Relaxed structures from a DFT study of Si on Ca's site in CaF2 (Fm-3m)

They can include metastable forms and reference structures, such as a clean host or a free molecule. Learned potentials proposed many of the starting structures, and made any amorphous part.

A periodic cell (Ca19F40Si), relaxed in r2SCAN with forces of up to 0.14 eV/Å left:
60
Lattice="-2.7192 5.4383 8.1575 8.1575 5.4383 2.7192 -8.1575 5.4383 -2.7192" pbc="T T T"
F -6.653 6.916 -1.252
Ca -2.693 2.713 0.01
Ca -5.454 5.43 -0.019
Ca -2.742 8.119 0.026
F 1.384 4.112 1.324
F -1.362 6.768 1.336
F 1.362 6.778 1.343
F -4.118 9.498 1.335
F -4.068 4.068 1.371
F -1.335 4.115 1.355
F -6.809 6.786 1.399
F -4.088 6.784 1.357
F -1.441 9.423 1.379
F 1.439 9.432 1.396
Ca 0.011 2.689 2.682
Ca -2.713 5.426 2.711
Ca 2.721 5.428 2.696
Ca -5.464 8.157 2.7
Ca -0.005 8.178 2.683
Ca -2.713 10.861 2.669
F -1.368 6.798 4.046
F 1.348 6.805 4.05
F -4.082 12.22 4.046
F -1.36 4.065 4.119
F 1.35 4.084 4.054
F -4.086 6.793 4.05
F 4.028 6.787 4.05
F -6.886 9.517 4.059
F -4.116 9.508 4.058
F -1.369 9.517 4.073
F 1.352 9.515 4.088
F -9.676 9.661 4.148
F -1.356 12.206 4.096
F 6.667 6.913 4.185
Ca 0.025 5.471 5.375
Ca -2.722 8.179 5.406
Ca 2.713 8.155 5.415
Ca -5.441 10.869 5.421
Ca -0.005 10.868 5.433
Ca -2.712 13.529 5.36
F -4.059 6.775 6.737
F -1.368 6.779 6.732
F 1.357 6.794 6.774
F -6.757 9.506 6.789
F -4.065 9.53 6.781
F -1.357 9.522 6.784
F 1.36 9.518 6.789
F 4.074 9.5 6.841
F -6.748 12.213 6.777
F 1.356 12.239 6.809
F -4.066 12.301 6.767
F -1.348 12.311 6.792
Ca -2.71 10.885 8.138
Ca 2.698 10.896 8.113
Ca -0.002 8.142 8.157
Ca 0.021 13.583 8.199
F 1.443 9.501 9.496
F 1.378 12.224 9.508
F 4.242 9.659 9.583
Si 5.438 10.722 10.529

A periodic cell (Ca19F40Si, charge -2), relaxed in r2SCAN with forces of up to 0.20 eV/Å left:
60
Lattice="-2.7192 5.4383 8.1575 8.1575 5.4383 2.7192 -8.1575 5.4383 -2.7192" pbc="T T T"
F -6.575 6.967 -1.184
Ca -5.445 5.436 -0.008
Ca -2.735 8.137 0.044
Ca -2.752 2.739 0.058
F -1.356 4.116 1.339
F -1.391 6.745 1.308
F -4.104 6.793 1.342
F -4.106 4.082 1.374
F 1.352 4.114 1.359
F 4.112 4.094 1.387
F -6.815 6.773 1.432
F 1.304 6.766 1.364
F 3.969 6.767 1.404
F -4.167 9.516 1.354
F -1.544 9.351 1.524
F 1.551 9.359 1.535
Ca 0.006 2.654 2.663
Ca -2.72 5.416 2.743
Ca 2.673 5.428 2.721
Ca -5.482 8.168 2.706
Ca -0.004 8.205 2.683
Ca -2.707 10.855 2.709
F -4.123 6.803 3.949
F -1.34 6.815 3.936
F -1.328 4.006 4.005
F 1.317 4.065 4.066
F 1.317 6.794 4.072
F 3.985 6.777 4.083
F -9.461 9.417 4.115
F -6.817 9.511 4.07
F -4.083 9.484 4.064
F -4.025 12.216 4.063
F -1.332 12.195 4.141
F -1.358 9.514 4.155
F 1.343 9.52 4.151
F 6.586 6.957 4.258
Ca -0.056 5.441 5.384
Ca -2.713 8.07 5.42
Ca 2.688 8.124 5.43
Ca -5.389 10.854 5.43
Ca -2.698 13.595 5.385
Ca -0.007 10.862 5.489
F -4.43 7.097 6.601
F -0.987 7.106 6.588
F 4.039 9.446 6.75
F 1.484 6.757 6.806
F -6.717 9.525 6.791
F 1.383 9.512 6.827
F -4.022 9.582 6.793
F -6.702 12.21 6.79
F 1.367 12.23 6.843
F -4.042 12.258 6.762
F -1.34 12.264 6.819
F -1.339 9.591 6.86
Si -2.709 5.398 7.08
Ca -2.722 10.891 8.146
Ca 2.772 10.881 8.13
Ca 0.059 8.178 8.213
Ca 0.021 13.583 8.22
F 4.045 9.416 9.556

A periodic cell (Ca19F40Si, charge -2), relaxed in r2SCAN with forces of up to 0.16 eV/Å left:
60
Lattice="-2.7192 5.4383 8.1575 8.1575 5.4383 2.7192 -8.1575 5.4383 -2.7192" pbc="T T T"
F -6.602 6.98 -1.171
Ca -2.68 2.701 -0.023
Ca -5.389 5.505 0.015
Ca -2.656 8.154 -0.03
F -4.065 4.084 1.322
F -1.343 4.122 1.318
F 1.333 4.129 1.339
F -1.406 6.729 1.34
F -4.062 6.839 1.332
F 4.058 4.083 1.362
F -6.795 6.799 1.427
F 1.373 6.753 1.393
F 4.01 6.788 1.361
F -4.177 9.543 1.354
F -1.668 9.389 1.62
F 1.609 9.461 1.554
Ca -0.022 8.166 2.631
Ca -0.013 2.702 2.677
Ca -2.718 5.418 2.689
Ca 2.699 5.42 2.709
Ca -5.445 8.178 2.7
Ca -2.757 10.931 2.742
F -1.377 4.074 4.047
F -4.08 6.792 3.979
F -1.375 6.793 3.985
F -9.422 9.573 3.955
F 1.32 4.087 4.059
F 1.334 6.835 4.052
F 3.995 6.803 4.06
F -6.8 9.524 4.052
F -4.083 9.517 4.074
F -1.342 9.527 4.147
F 1.372 9.54 4.112
F -1.344 12.224 4.134
F -4.069 12.268 4.068
F 6.595 6.968 4.259
Ca 0.012 5.501 5.384
Ca -2.703 8.15 5.445
Ca 2.716 8.177 5.412
Ca -5.429 10.856 5.415
Ca 0.013 10.862 5.441
Ca -2.704 13.579 5.448
F -4.262 6.984 6.578
F -1.157 6.992 6.597
F 4.071 9.524 6.727
F -4.083 12.198 6.715
F 1.44 6.79 6.774
F -6.718 9.509 6.763
F 1.363 9.517 6.802
F -4.027 9.576 6.789
F -1.35 9.584 6.831
F -6.717 12.226 6.764
F -1.296 12.226 6.759
F 1.363 12.264 6.807
Ca 2.695 10.931 8.121
Ca -2.709 10.953 8.138
Si -2.696 15.271 8.105
Ca -0.014 8.148 8.164
Ca -0.037 13.582 8.167
F 3.949 9.505 9.301

A periodic cell (Ca19F40Si, charge -1, atomic moments summing to 0.4 μB), relaxed in r2SCAN:
60
Lattice="-2.7192 5.4383 8.1575 8.1575 5.4383 2.7192 -8.1575 5.4383 -2.7192" pbc="T T T"
F -6.68 6.939 -1.204
Ca -2.769 2.755 -0.011
Ca -5.482 5.442 -0.017
Ca -0.013 5.439 -0.002
Ca -2.759 8.134 -0.01
F -4.104 4.08 1.348
F -1.384 4.085 1.33
F -1.381 6.784 1.329
F 1.338 4.121 1.364
F 4.039 4.064 1.356
F -6.811 6.797 1.432
F -4.1 6.803 1.353
F 1.342 6.758 1.361
F 4.046 6.817 1.354
F -4.106 9.507 1.376
F -1.405 9.404 1.472
F 1.479 9.379 1.516
Ca 0.038 2.741 2.734
Ca -2.734 5.441 2.695
Ca 2.724 5.44 2.718
Si 7.29 5.451 2.711
Ca 0.038 8.138 2.735
Ca -5.45 8.154 2.74
Ca -2.743 10.874 2.734
F -9.387 9.382 3.917
F -1.372 4.091 4.009
F -1.372 6.788 4.011
F 1.367 4.084 4.092
F -4.092 6.79 4.066
F 1.369 6.792 4.092
F 4.059 6.814 4.095
F -6.743 9.525 4.092
F -4.055 9.516 4.074
F -1.348 9.53 4.096
F -4.057 12.237 4.072
F -1.347 12.225 4.082
F 6.769 6.896 4.159
F 1.347 9.521 4.152
Ca -2.674 8.163 5.42
Ca -5.414 10.878 5.441
Ca -2.676 13.59 5.415
Ca -0.016 5.438 5.458
Ca 2.707 8.161 5.457
Ca -0.011 10.878 5.463
F -1.229 6.932 6.639
F -4.11 6.884 6.71
F 1.414 6.79 6.811
F -6.761 9.54 6.787
F -4.069 9.515 6.788
F -1.371 9.549 6.815
F 1.343 9.512 6.823
F 4.065 9.526 6.77
F -6.759 12.22 6.79
F -4.066 12.231 6.788
F -1.371 12.204 6.81
F 1.343 12.241 6.824
Ca 2.668 10.873 8.14
Ca -0.043 8.114 8.16
Ca -0.044 13.641 8.158
F 4.032 9.417 9.395

A periodic cell (Ca19F40Si, charge +1, atomic moments summing to 0.6 μB), relaxed in r2SCAN with forces of up to 0.13 eV/Å left:
60
Lattice="-2.7192 5.4383 8.1575 8.1575 5.4383 2.7192 -8.1575 5.4383 -2.7192" pbc="T T T"
F -6.714 6.863 -1.352
Ca -5.479 5.439 -0.028
Ca -2.736 2.772 0.08
Ca -2.737 8.103 0.081
F 1.403 4.107 1.329
F 1.404 6.768 1.33
F -1.424 9.442 1.346
F -4.119 9.503 1.337
F -4.087 4.093 1.408
F -1.342 4.116 1.384
F -6.814 6.797 1.367
F -4.087 6.781 1.411
F -1.342 6.759 1.384
F 1.446 9.449 1.369
Ca -2.695 10.876 2.617
Ca 0.016 2.668 2.651
Ca -2.714 5.437 2.745
Ca 2.749 5.437 2.695
Ca -5.47 8.156 2.695
Ca 0.016 8.208 2.652
F 1.363 4.071 4.028
F 1.364 6.804 4.028
F -4.131 9.536 4.043
F -1.371 9.541 4.044
F -4.131 12.215 4.043
F -1.372 12.211 4.046
F 4.039 6.811 4.056
F 6.732 6.872 4.067
F -6.908 9.513 4.057
F 1.344 9.518 4.087
F -1.362 4.061 4.151
F -4.09 6.809 4.158
F -1.362 6.814 4.152
F -9.73 9.739 4.168
Ca 0.091 5.438 5.314
Ca -2.726 8.275 5.331
Ca -2.726 13.478 5.331
Ca 2.688 8.157 5.414
Ca -5.472 10.876 5.427
Ca -0.007 10.876 5.407
F 1.249 6.8 6.776
F -1.354 9.444 6.776
F -6.756 9.52 6.808
F -4.073 9.46 6.784
F 1.337 9.512 6.788
F -6.757 12.231 6.808
F 1.338 12.239 6.789
F -4.072 12.295 6.786
F -1.354 12.31 6.776
F -3.847 6.582 6.879
F -1.573 6.582 6.885
F 4.067 9.503 6.874
Si -2.712 5.441 7.549
Ca 2.637 10.875 8.064
Ca 0.033 8.171 8.222
Ca -2.705 10.876 8.158
Ca 0.033 13.582 8.222
F 1.49 9.507 9.508
F 1.489 12.245 9.507
F 4.312 9.741 9.593
